DFT results

D022 VNi3 (I4/mmm), +1.5% biaxial strain in the (001) plane by DFT-PBEsol => volume per atom 11 Å^3/atom [expt.: unstrained VNi3 (I4/mmm): volume 11.31 Å³/atom (diffraction)]